Computed values

Calculations on Cu$_{3}$Pt in I4/mmm, No. 139 with r2SCAN-L yield a volume of 12.8 Å³/atom. Experiment gives NaNCO (R3m) at ambient pressure a volume of 13.93 Å³/atom (diffraction). Calculations on NaNCO in R3m, No. 160 (under an applied pressure of 2.5 GPa) with r2SCAN yield a volume of 12.8 Å³/atom. Calculations on AgSn$_{2}$Sb in R3m, No. 160 with r2SCAN yield a volume of 26.9 Å³/atom. Calculations on Ir$_{2}$PdZn$_{3}$ in Cmmm, No. 65 with PBEsol yield a volume of 13.4 Å³/atom. Experimentally, unstrained TiPd3 (Pm-3m) has a volume of 13.94 Å³/atom (diffraction). With MEAM (force field), we obtain for L12 TiPd3 in Pm-3m (-0.75% biaxial strain in the (111) plane) a volume of 14.8 Å³/atom. Calculations on Cu$_{2}$Si in Fm$\bar{3}$m, No. 225 with SCAN yield a volume of 13.6 Å³/atom. Calculations on MgPd2Ga in P4/mmm with SCAN yield a volume of 14.7 Å³/atom. Experimentally, unstrained YSi2 (P6/mmm) has a volume of 17.71 Å³/atom (diffraction). Calculations on tetragonal YSi$_{2}$ (-1.5% uniaxial strain parallel to [100]) with r2SCAN+D3(BJ)-ATM+SOC yield a volume of 18.9 Å³/atom. Calculations on ordered Ga$_{0.8}$Al$_{0.2}$P$_{0.8}$As$_{0.2}$ in Imm2, No. 44 (biaxial ε$_{∥}$ = +1.6%, (010) plane) with MACE-MPA-0 (machine-learned potential) yield a volume of 21.8 Å³/atom. Calculations on ordered Cd$_{0.5}$Hg$_{0.5}$S in P3m1, No. 156 (biaxial ε$_{∥}$ = +2.4%, (0001) plane) with Stillinger-Weber (force field) yield a volume of 25.8 Å³/atom. With MS0, we obtain for ordered Ga$_{0.5}$Al$_{0.5}$P$_{0.5}$Sb$_{0.5}$ in Pmm2, No. 25 (biaxial ε$_{∥}$ = +1%, (010) plane) a volume of 25.0 Å³/atom. Calculations on CaLa$_{2}$Ni$_{2}$ in P2/m, No. 10 with HSE06 yield a volume of 27.1 Å³/atom.